Simulation summary

| formula | symmetry | system | functional | remark | result | experiment |
|---|---|---|---|---|---|---|
| Sc3RuCoGa4 | P3 | neutral Sc vacancy, 27-atom cell | r2SCAN | - | N(E) within ~0.4 eV of E<sub>F</sub> 0.571 states/eV per atom | - |
| tetragonal LaCu<sub>2</sub>O<sub>4</sub> | No. 88 | - | PBEsol | - | cell volume per atom 11.8 Å3/atom | - |
| hexagonal VMoN<sub>2</sub> | No. 187 | (11-20) facet, 5.6 Å thick film | PBEsol | - | workfunction 4.37 eV | - |
| monazite-type bismuth phosphate | - | Si<sub>P</sub> defect, Si doping level: 25% | LC-ωPBE | doubtful: the cells may be in different spin or electronic states, so their differences needn't come from the stated change | calculated max. energy gap near E<sub>F</sub> 7.028 eV | undoped BiPO4 (P21/c): band gap 4.49 eV (powder, diffuse reflectance) |
| Sb2SeTe2 | P-1 | - | MGGAC | - | m<sub>e</sub>* 0.18 m₀ | - |
| Cu2CdSiSe3Te | Cm | (010) surface, 4.1 Å film | HSE06 | - | ionization potential (IP) 5.96 eV | - |
| Mg4Au3Cu | R-3m | - | r2SCAN | - | calculated band-gap energy 0.00 eV | - |
| BeHgZn3Te5 | Imm2 | (100) surface, thickness t = 4.3 Å | PBEsol | - | ionization potential (IP) 4.97 eV | - |
| monoclinic Ca<sub>2</sub>MoAgO<sub>6</sub> | No. 12 | - | r2SCAN | - | enthalpy of formation -2.26 eV atom⁻¹ | - |
| monoclinic Ca<sub>3</sub>Mg<sub>7</sub>Ag<sub>4</sub> | No. 12 | Zn<sub>Mg</sub> defect (site 4 of 4), substitution level 1/21 | HSE06 | - | ΔE<sub>sub</sub> -0.02 eV | - |
| monoclinic Au<sub>3</sub>Zn<sub>5</sub>Cu<sub>3</sub> | No. 8 | - | PBEsol | - | cell volume per atom 13.9 Å3/atom | - |
| Mg3Rh2Cu | P4/mmm | (110) surface, 8.9 Å film | PBEsol | - | N(E) within ~0.2 eV of E<sub>F</sub> 0.525 states/eV per atom | - |
| trigonal Sc<sub>3</sub>Ir<sub>3</sub>BGe<sub>2</sub> | No. 157 | - | r2SCAN-L | - | N(E) within ~0.4 eV of E<sub>F</sub> 0.305 states/eV per atom | - |
| trigonal ZrTi<sub>2</sub>Pt<sub>3</sub>Si<sub>3</sub> | No. 156 | As<sub>Si</sub> defect (site 1 of 3), substitution level 1/12 | BEEF-vdW | - | ΔE<sub>sub</sub> 0.93 eV | - |
| ScZr3Co8 | R3m | Ti substituting for Sc, 1 in 4 | PBEsol | - | N(E) within ~0.4 eV of E<sub>F</sub> 1.256 states/eV per atom | - |
| monoclinic Y<sub>2</sub>OS<sub>2</sub> | No. 14 | (001) facet, 13.4 Å thick film | r2SCAN | - | electron affinity (EA) 3.37 eV | - |